Be5 Pt1 (F-43m) (biaxially strained by -2.4% in the (001) plane) was studied in MS0 (remark: doubtful: the gap is so narrow that the bands may be crossed or inverted), where its calculated direct gap Eg,dir equals 0.911 eV.
Ag5Sn (C2) was studied in r2SCAN, where its mean atomic volume equals 18 Å^3/atom.
Within PBEsol, Ba4 Se1 Te3 (Cmmm) is found to have a direction-averaged hole mass mh (harmonic mean) of 0.414 m0, a GH of 18.88 GPa, a Hill-averaged Young's modulus of 47.74 GPa, a Hill-averaged Poisson ratio of 0.264 and a longitudinal wave velocity of the polycrystalline aggregate of 3.356 km/s.
As4 Ca2 Cs1 Rb3 Sr2 (Fmm2) was studied in r2SCAN+D3(BJ) (remark: doubtful: it includes the strain energy of another functional's geometry), where its ΔHf equals -1.0 eV/atom.
3C-silicon carbide (F-43m) was studied in PBEsol (remark: without LO-TO splitting), where its top zone-centre optical mode equals 786 cm⁻¹. In the lab, it shows a highest zone-centre phonon of 797.5 cm⁻¹ (3C (zinc blende), 292 K, FTIR reflectance).
Within PBEsol, As1 Nb8 P7 (Cmm2) is found to have a calculated bandgap energy of 0.0 eV.
NaCl-type gallium nitride was studied in PET-OMAD-S (machine-learned potential), where its mean atomic volume equals 9 Å^3/atom. In the lab, GaN (P63mc) shows a volume of 11.52 Å³/atom (diffraction).
Ge3 O8 Si1 (Pmmm) was studied in r2SCAN, where its calculated bandgap energy equals 3.1 eV.
Ru6 Sn3 Ta1 Zr2 (Cmmm) was studied in HSE06, where its ΔHf equals -0.6 eV/atom.
Ba2 Ge1 Si1 (Amm2) was studied in r2SCAN (remark: doubtful), where its total EPC strength λ equals 0.165 and its mean free path le of conduction electrons at room temperature equals 10.86 nm.
Au1 Li1 O2 Te2 Y2 (P-4m2) was studied in TASK, where its direction-averaged hole mass mh (harmonic mean) equals 0.492 m0.
Na6 O1 Te2 (P-3m1) was studied in HSE06 (remark: doubtful: it includes the strain energy of another functional's geometry), where its ΔHf equals -1.1 eV/atom.
Within PET-OMAD-S (machine-learned potential), fluorite-type PtIn2 is found to have a mean atomic volume of 22 Å^3/atom. In experiments on it, the volume is 21.37 Å³/atom (diffraction).
Within PBEsol+SOC, hexagonal niobium diboride (biaxially strained by -1.6% in the (10-10) plane) is found to have a density of states N(E) averaged over approximately EF ± 0.2 eV of 0.314 states/eV per atom, a mean Fermi velocity ⟨vF⟩ of 8.567 10⁵ m/s, a strain energy per atom of 10.00 meV atom⁻¹ and an average in-plane stress (tensile positive) of -11.31 GPa.
Within DD-r2SCANH, Li1 Pb1 Rh1 Ti1 (F-43m) (at the lattice parameters of LiZrRhPb) is found to have a calculated direct gap Eg,dir of 1.608 eV.
Within PBEsol, Al2 Fe3 Sn1 (P4/mmm) (at the lattice parameters of Fe3GaAl2) (remark: without LO-TO splitting) is found to have a top zone-centre optical mode of 389 cm⁻¹.
Within MACE-MPA-0 (machine-learned potential), Hg2 Mg3 S3 Te2 (R3m) is found to have an elastic stiffness coefficient c44 of 11.86 GPa, a Hill-averaged Poisson ratio of 0.352, a longitudinal wave velocity of the polycrystalline aggregate of 3.551 km/s, a transverse sound velocity vt of the polycrystalline aggregate of 1.699 km/s and a Debye temperature (elastic) of 185.1 K.
Ag2 Li2 S4 Ti1 (C222) was studied in HSE06, where its lowest zone-center optical phonon frequency (negative if imaginary) equals -155.7 cm⁻¹.
Within PBEsol, NaCl-type barium oxide (biaxially strained by +1% in the (110) plane) (remark: without LO-TO splitting) is found to have a top zone-centre optical mode of 97 cm⁻¹. As measured, unstrained BaO (Fm-3m) has a highest zone-centre phonon of 146 cm⁻¹ (infrared TO mode).
Within MS-B86bl, Ir1 Lu2 Mg1 O6 (R-3) (remark: doubtful: it includes the strain energy of another functional's geometry) is found to have a ΔHf of -2.3 eV/atom.
tetragonal palladium oxide (P42/mmc) (uniaxial [001] strain of +2%) was studied in PBEsol+DMFT, where its largest screened d-shell local moment in the paramagnetic phase equals 0.069 μ_B, its max. d-shell μ_inst equals 0.872 μ_B and its quasiparticle mass enhancement equals 1.198.
C1 Ge6 Si1 (R3m) (uniaxial [0001] strain of +0.5%) was studied in HISS, where its calculated bandgap energy equals 0.0 eV.
Within PBEsol+SOC, MnZrF6 (R-3) is found to have a maximum site-projected spin moment of 4.572 μ_B and a maximum absolute site-resolved orbital moment m_orb of 0.001 μ_B.
Within HSE06, Cd4Zn3S6Se (R3m) is found to have a lattice parameter along the a axis of 4.034 Å, a length of lattice vector c of 70.07 Å, a ρ_calc of 4.628 g/cm^3, a mean distance to the closest neighbouring atom of 2.446 Å, a shortest Se nearest-neighbour distance of 2.457 Å and a longest Se–neighbour distance in the first coordination sphere of 2.589 Å.
Al3 Rh1 Ru2 (P4/mmm) was studied in M06-SX, where its calculated bandgap energy equals 0.0 eV.
Within TASK, magnesium nitride (R-3c) (uniaxial [0001] strain of +1%, laterally clamped) is found to have a calculated direct gap Eg,dir of 2.678 eV. In experiments on unstrained Mg3N2 (Ia-3), the band gap is 2.8 eV.
Within HSE06, Rb1 Se4 Tl1 Y2 (P-6m2) is found to have a me* of 0.68 m0.
Within r2SCAN+D3(BJ), gray selenium (uniaxial [0001] strain of +3%, laterally clamped) is found to have a mean distance to the closest neighbouring atom of 2.395 Å, a shortest Se nearest-neighbour distance of 2.395 Å and a longest Se–neighbour distance in the first coordination sphere of 2.395 Å.
In1 La7 (Fm-3m) (uniaxial [110] strain of +1.5%) was studied in PET-MAD-S 1.6 (machine-learned potential) (remark: doubtful: this method may have relaxed the cell to another structure than the given one), where its mean atomic volume equals 34 Å^3/atom.
Li2AlIrO4 (P2/m) (+2% biaxial strain in the (100) plane, other dimensions held) was studied in r2SCAN, where its static relative permittivity equals 26.
Within PBEsol, Ag3 Na1 S4 Zr1 (P-43m) (remark: without LO-TO splitting) is found to have a top zone-centre optical mode of 373 cm⁻¹.
Within PBEsol, cadmium sulfide (R3m) (remark: doubtful) is found to have a mean electronic dielectric constant ε∞ of 6.310 and a n∞ (orientational average) of 2.512. Measurements on CdS (P63mc) find an electronic permittivity of 5.23. Measurements on CdS (greenockite, P63mc) find a refractive index of 2.5.